Benchmark for Li16Nb2N8O (R-3)

Lattice constant c. In the lab it is 25.484 Å (single crystal, single-crystal diffraction). Calculations give 25.44 Å with DFT (PBE).

Lattice constant a. In the lab it is 5.984 Å (single crystal, single-crystal diffraction). Calculations give 5.974 Å with DFT (PBE).